[PBEsol] B2AsP [#115] (remark: doubtful): average high-frequency dielectric constant = 9.686, orientationally averaged refractive index in the long-wavelength limit = 3.112
[HSE06] bismuth tantalate [#30], neutral O vacancy (3-fold site), 24 atoms per supercell, pure elements as reference (remark: doubtful: it includes the strain energy of another functional's geometry): ΔEf = 4.46 eV
[r2SCAN+SOC] Bi4As3 [R-3m], Pb substituting for Bi (3-fold site), 1 in 16 (remark: doubtful: it includes the strain energy of another functional's geometry): substitutional energy = -0.28 eV
[optPBE-vdW] InPt2Ba [#194], Rb substitutional on Ba, sublattice concentration 1/8: electronic DOS in a window of about ±0.4 eV centered on the Fermi energy = 0.407 states/eV per atom
[PBEsol] CuCaBaO3 [#12]: volume = 14.3 Å³ per atom
[r2SCAN+rVV10] InNiPdY [#216], (110) facet, 9.3 Å thick film: electronic DOS in a window of about ±0.2 eV centered on the Fermi energy = 0.591 states/eV per atom
[PBEsol] FeCo6Ga5 [Cmmm], (010) surface, 12.1 Å film: electronic DOS in a window of about ±0.2 eV centered on the Fermi energy = 0.534 states/eV per atom, spin polarization around the Fermi energy = -12.01 %, maximum site-projected spin moment = 2.661 Bohr magnetons
[r2SCAN] ordered ZnS0.2Se0.6Te0.2 [#160], (11-20) facet, 8.0 Å thick film: conduction band minimum below the vacuum level = 3.48 eV
[PBEsol] cubic Laves phase Co2Ti, Au substitutional on Co, sublattice concentration 1/16: substitutional energy = 0.99 eV
[SevenNet-l3i5 (machine-learned potential)] AlNi4Hf2Mg [#164]: softest optical mode frequency at q = 0 (negative if unstable) = 78.37 cm^-1
[r2SCAN] RuSn2 [I4/mcm], Y substituting for Ru, 1 in 8: electronic DOS in a window of about ±0.4 eV centered on the Fermi energy = 0.527 states/eV per atom
[PBEsol] TiSi [Cmmm], (100) surface, 16.2 Å film: E_vac − EF = 3.88 eV
[r2SCAN] CrTi5N6 [#12] (remark: not the ground state): electronic DOS in a window of about ±0.4 eV centered on the Fermi energy = 0.387 states/eV per atom, spin polarization around the Fermi energy = 2.36 %, maximum site-projected spin moment = 2.313 Bohr magnetons
[PBEsol] WNb3Se8, 2D form: E_vac − EF = 5.45 eV
[HISS] ordered Cd0.2Zn0.8S0.4Te0.6 [#8], (010) facet, 6.2 Å thick film: calculated band gap Eg = 3.06 eV
[N12-SX] AgNa2Cl3 [#139], (001) facet, 8.3 Å thick film (remark: doubtful: it includes the strain energy of another functional's geometry): surface energy γ = 0.16 J m-2
[HISS] AlNi2Mg [#225]: calculated band gap Eg = 0.00 eV
[r2SCAN] lanthanum disilicate [#12]: volume = 14.7 Å³ per atom [lab value: La2Si2O7 (P-1): volume = 13.17 Å³/atom (diffraction)]
[r2SCAN] Cu4Hf3Si4 [#12], In substitutional on Si (3-fold site), sublattice concentration 1/12: lattice parameter a = 7.479 Å, unit-cell parameter b = 13.03 Å, c = 3.926 Å, average distance from the dopant site to its 3 nearest neighbors = 2.547 Å, change in cell volume per atom = 2.048 %
[HSE06] RhTiSi, (100)-oriented slab, ~12 Å thick, outermost Ti replaced by Hf: electronic DOS in a window of about ±0.2 eV centered on the Fermi energy = 0.454 states/eV per atom
[HSE06] MoCu [P4/mmm], (110) surface, 9.1 Å film: electronic DOS in a window of about ±0.2 eV centered on the Fermi energy = 0.817 states/eV per atom
[HSE06] Sn3WS4Se4 [#160], P substitutional on S (next to 3 Sn), sublattice concentration 1/8: substitutional energy = 1.46 eV
[PBEsol] SrTeH2F4 [P-1]: maximum phonon frequency at Γ (simulation cell) = 1481 cm^-1
[PBEsol] CrAgSrSe3 [#11], Br substitutional on Se (next to 3 Ag and 1 Cr), dopant: Br, 16.7%: cell spin magnetic moment = 7 Bohr magnetons, maximum site-projected spin moment = 3.228 Bohr magnetons
[r2SCAN] Au4Ni [#87], (110) facet, 13.4 Å thick film: surface energy γ = 1.20 J m-2
[rVV10] RhNi4CuAl6 [Amm2], neutral Ni vacancy (site 4 of 4), 24-atom cell, from the pure elements (remark: doubtful: it includes the strain energy of another functional's geometry): ΔEf = 1.15 eV
[optB88-vdW] Ca2B2SiO7 [#113], (100) facet, 7.1 Å thick film: IP = 6.07 eV
[LAK] zinc germanium nitride [#160], neutral N vacancy (next to 3 Ge and 1 Zn), 28 atoms per supercell, pure elements as reference (remark: doubtful: it includes the strain energy of another functional's geometry): ΔEf = 2.98 eV
[PBEsol] WCo2Si2 [#139]: ΔHf = -0.24 eV/atom
[PBEsol] Ga3NAsSb [#8], (010) facet, 5.7 Å thick film: surface energy γ = 0.59 J m-2
[r2SCAN] W3MoSi8 [P4/mmm], neutral W vacancy (site 1 of 2), 48-atom cell, from the pure elements: ΔEf = 3.83 eV
[PBEsol] PdCo3Fe4 [#139]: magnetic moment = 2.02 μB per atom